GdO3Y [P3m1]
functional: HSE06
magnetic moment per atom: 1.40 μ_B/atom

MoN7W6 [P-6m2], +1% (11-20) biaxial strain
functional: PBEsol
mean density of states in a window of roughly ±0.4 eV centred on E_F: 0.523 states/eV per atom
strain-induced change in total energy: 4.997 meV/atom
mean in-plane stress (negative in compression): 7.761 GPa

β-O7P2Zn2, at 3 gigapascals
functional: HSE06@PBE
calculated minimum direct band gap: 6.727 eV

CuAl2-type CrSb2 [I4/mcm], spins alternating (100) planes
functional: LDA
remark: doubtful: it includes the strain energy of another functional's geometry
energy difference ΔE relative to the ferromagnetically initialised solution: 71.24 meV per Cr atom

In2MoO6 [P42/mnm]
functional: CHGNet 0.3.0 (machine-learned potential)
c44: 36.83 GPa
Poisson's ratio (Voigt–Reuss–Hill average): 0.355
longitudinal wave velocity of the polycrystalline aggregate: 5.545 km s⁻¹
v_t (polycrystal): 2.625 km s⁻¹
θ_D^el: 375.7 K

Ru2PtNiAl4 [P4/mmm]
functional: revTPSS
mean density of states in a window of roughly ±0.2 eV centred on E_F: 0.271 states/eV per atom

Sn2SbNbO6 [Pmm2]
functional: HSE06@PBE
calculated minimum direct band gap: 2.141 eV

Fe3GeMn6Si2 [P-3m1], (0001) in-plane biaxial strain of -2.25%, no out-of-plane cell relaxation
functional: WC
magnetic moment per atom: 0.54 μ_B/atom

CSi3 [P-4m2], +1.2% (001) biaxial strain
functional: GFN1-xTB (tight binding)
volume: 16.2 Å³/atom

BaO2SeZr [P4/mmm]
functional: MACE-MPA-0 (machine-learned potential)
VRH shear modulus G: 49.27 GPa
E_VRH: 125.0 GPa
c11: 193.1 GPa
c12: 97.11 GPa
c13: 29.78 GPa
c33: 141.7 GPa

BaO6PbZr2 [Pmm2], uniaxially strained by +1.5% along [001]
functional: r²SCAN
remark: doubtful
directionally averaged hole effective mass (harmonic mean): 1.832 m0

Ga2SSe [P21/m]
functional: PBE+D3(BJ)
remark: without LO-TO splitting
highest Γ-point phonon frequency: 334 cm^-1
experimental value: GaSe0.5S0.5 (alloy, layered hexagonal, P63/mmc): highest zone-centre phonon = 340 cm⁻¹ (Raman spectroscopy)

Co2Pt3Rh [P4/mmm], uniaxially strained by +1% along [100]
functional: PBE
volume: 14.0 Å³/atom

Hf2O6Th [C2/m]
functional: r²SCAN
calculated minimum direct band gap: 5.671 eV

Ge3Se5Sn2 [C2/m], +2% (001) biaxial strain
functional: LDA
calculated energy band gap: 0.00 eV
experimental value: Sn0.40Ge0.60Se (Pnma): band gap = 1.05 eV (nanostructure, diffuse reflectance)

gamma-Fe
functional: r²SCAN
remark: not the ground state
mean density of states in a window of roughly ±0.2 eV centred on E_F: 0.812 states/eV per atom
⟨v_F⟩: 4.366 10⁵ m/s
near-E_F spin polarization: -68.27 %
highest spin magnetic moment among all atomic sites: 2.876 Bohr magnetons
experimental value: ordered moment = 0.7 μB (fcc, for Fe, metastable fcc phase)